Simulation summary

## VCu [Pm-3m]
HSE06 results
ΔE<sub>f</sub>: 0.4 eV/atom

## Ru<sub>2</sub>Si [Fm-3m]
r²SCAN results
ΔE<sub>f</sub>: -0.1 eV/atom

## BeHgS<sub>2</sub> [Pmc2<sub>1</sub>]
PET-OMAD-S (machine-learned potential) results
ΔE<sub>f</sub>: -0.6 eV/atom

## TiRe [Pm-3m]
vdW-DF3-opt2 results
ΔE<sub>f</sub>: -0.4 eV/atom

## strontium disilicide (SrSi<sub>2</sub>) [P-3m1]
PET-OMat-S (machine-learned potential) results
ΔE<sub>f</sub>: -0.4 eV/atom
observed: SrSi2 (I41/amd): formation enthalpy -120.9 kJ/mol (298 K, Knudsen effusion mass spectrometry and weight loss)

## SrLaPdIn [F-43m]
HSE06 results
remark: doubtful: it includes the strain energy of another functional's geometry
ΔE<sub>f</sub>: -0.6 eV/atom

## NiZrF6 [R-3]
LDA results
remark: doubtful: it includes the strain energy of another functional's geometry
ΔE<sub>f</sub>: -3.1 eV/atom

## Ta2WAl3 [R-3m]
r²SCAN results
ΔE<sub>f</sub>: -0.2 eV/atom

## PN2F5 [P1]
HSE06+D3(BJ) results
ΔE<sub>f</sub>: -2.1 eV/atom

## M'-gadolinium tantalate
PBEsol results
ΔE<sub>f</sub>: -3.3 eV/atom

## TiOsIn2 [F-43m]
r²SCAN results
ΔE<sub>f</sub>: 0.1 eV/atom

## TiSi4C5 [Cm]
PBEsol results
ΔE<sub>f</sub>: 0.5 eV/atom

## K<sub>4</sub>IBrCl<sub>2</sub>F<sub>4</sub> [Amm2]
r²SCAN results
ΔE<sub>f</sub>: -2.0 eV/atom

## HfMoN<sub>2</sub> [Pmmn]
OFR2 results
remark: doubtful: it includes the strain energy of another functional's geometry
ΔE<sub>f</sub>: -1.2 eV/atom

## Mg<sub>2</sub>YPd<sub>2</sub> [I4/mmm]
HSE06 results
ΔE<sub>f</sub>: -0.7 eV/atom

## LaCa [R-3m]
r²SCAN+D3(BJ) results
ΔE<sub>f</sub>: 0.1 eV/atom